Formula  Space group  expt.  Theory  Mean atomic volume [Å³ per atom]
thorium selenide (Th₂Se₅)  Pbcn  volume = 24.07 Å³/atom (diffraction)  revTPSS  24.2